Computed values

Calculations on half-Heusler DyNiSb with PBE+D3 yield a volume of 20.5 Å³ per atom. As measured, DyNiSb (F-43m) has a volume of 20.92 Å³/atom (diffraction).